DFT results

formula; symmetry; system; observed; theory; calculated smallest direct gap [eV]
KSnI2Br; Amm2; -; -; DFT (LDA); 0.567
GeSe; -; sheet; -; DFT-PBEsol; 0.887
rock-salt AgCl; Fm-3m; -3% biaxial strain in the (111) plane, other dimensions held; unstrained AgCl (Fm-3m): smallest direct gap = 5.15 eV; GW (G0W0@PBE); 4.668
MoSSe; P6̄m2, no. 187; ε = -2.4% along [11̄00], all other strain components zero; -; HSE06@PBE; 1.530
SrTiN₂; P4/nmm, no. 129; under 5 GPa; SrTiN2 (P4/nmm) at ambient pressure: band gap = 1.63 eV (polycrystal, optical absorption edge); hybrid DFT (HSE06); 1.813
BiSbS₃; -; two-dimensional crystal; -; PBE0@PBE; 2.332
Sr₂SnTiO₆; P4/mmm, no. 123; P4/mmm starting geometry; -; B3LYP; 4.042
W₂SeTe₃; -; two-dimensional crystal; -; HSE06@PBE; 1.698
Na3V6N11; P4bm; +1.2% biaxial strain in the (100) plane; -; DFT-PBEsol; 1.181
Al₂Se₃; P3̄m1, no. 164; ε = +2.4% along [11̄00], all other strain components zero; unstrained Al2Se3 (defect wurtzite, P63mc): band gap = 3.1 eV (300 K); PBE+D3(BJ); 1.038
tetragonal PbTiO3; P4mm; -; -; hybrid DFT (HSE06); 3.521
SrCu₂O₂; I4₁/amd, no. 141; biaxial ε∥ = +2%, (110) plane; unstrained SrCu2O2 (I41/amd): band gap = 3.3 eV (298 K); DFT-PBE; 1.653